Within AMSET without the carriers' screening of phonons (r2SCAN's bands fitted to HSE06's, with spin-orbit coupling), monoclinic Cu2Ga2Se3S (C2, No. 5) is found to have an electron mobility at n = 10¹⁹ cm⁻³ and 600 K (AMSET) of 187 cm²/(V s). Within r2SCAN meta-GGA, trigonal KBaSnNb3O9 (P3m1, No. 156) is found to have a ρ_calc of 5.93 g cm⁻³, a formation energy with respect to competing phases of 125 meV per atom, an E_coh of 6.07 eV per atom and an electronic density of states at the Fermi level N(E_F) of 0.23 per eV per atom. Bi4Se5S (C2/m) was studied in r2SCAN+rVV10, where its formation energy equals -0.35 eV per atom. Within ensemble Monte Carlo (on r2SCAN's valleys corrected by HSE06), orthorhombic AgGaS2 (Pmc21, No. 26) (bands: hse06, direction: fastest, kelvin: 300, field: 100, length: 50) is found to have an electron ⟨v⟩ over the first 50 nm travelled at F = 100 kV/cm of 2.51 10⁷ cm/s and a MC-simulated electron mobility μ_n along the applied field of 610 cm²/(V s). The (0001) surface of Sb2Te3 (P-3m1) was studied in r2SCAN+rVV10, where its ionisation energy equals 5.12 eV. Within Boltzmann equation in PET-MAD, on a structure that the potential relaxed and DFT didn't, orthorhombic Tl2Pb2O3 (Pnna, No. 52) (temperature: 300) is found to have a directionally averaged lattice contribution to the thermal conductivity at 300 K (MLFF + BTE) of 0.74 W/m-K, a maximum directional lattice thermal conductivity κ_lat at T = 300 K (BTE with MLIP force constants) of 1.02 W/m-K, a min. principal κ_L (300 K, BTE, MLIP) of 0.58 W/m-K, a lattice thermal conductivity anisotropy ratio κ_max/κ_min at 300 K (BTE, machine-learned potential) of 1.77, a κ_L,avg (300 K, isotopically pure, BTE, MLIP) of 0.74 W/m-K and a MLIP-predicted mean relative line width of the phonon modes at 300 K from the Peierls-Boltzmann equation of 7.17 %. rhombohedral MgHf(BO3)2 (R-3, No. 148) was studied in r2SCAN meta-GGA, where its formation energy equals -3.07 eV per atom. hexagonal TlLaO3 (P63cm, No. 185) was studied in r2SCAN meta-GGA, where its calculated electronic band gap equals 1.62 eV. tetragonal MgAu2O4 (I41/a, No. 88) was studied in B3LYP, where its high-frequency relative permittivity equals 6.11, its lowest Γ-point optical vibrational wavenumber equals -57 cm^-1 and its highest zone-centre vibrational frequency including the LO shift equals 685 cm^-1. Within r2SCAN meta-GGA, Fe5CoB2 (Pmn21) is found to have a formation energy of -0.13 eV per atom. α-GaGeTe was studied in HSE06 hybrid DFT, where its calculated minimum direct band gap equals 0.90 eV and its calculated E_gap with SO coupling equals 0.81 eV. Within r2SCAN meta-GGA, hexagonal Ti4SiAs3 (P-6m2, No. 187) is found to have a cell volume per atom of 17.2 A^3/atom. monoclinic Be12AlB6 (C2/m, No. 12) was studied in r2SCAN meta-GGA, where its formation energy equals 0.04 eV per atom. Within r2SCAN meta-GGA, tetragonal CrIrTeO6 (P42nm, No. 102) (temperature: 300) is found to have a τ_4ph⁻¹/τ_tot⁻¹ for heat-carrying modes (r2SCAN-BTE, T = 300 K) of 13.1 % and a phonon MFP at 50% of cumulative κ_L at 300 K from the Boltzmann transport equation with r2SCAN of 62.4 nm. Within r2SCAN meta-GGA, La3Co8 (Im-3m) is found to have a bulk modulus B_0 of 87 GPa. Within HSE06 hybrid DFT, monoclinic BS (P2/m, No. 10) is found to have a calculated electronic band gap of 3.56 eV. As measured, BS (rhombohedral layered r-BS, R-3m) has a band gap of 3.1 eV (powder, 300 K, UV-visible absorption spectroscopy).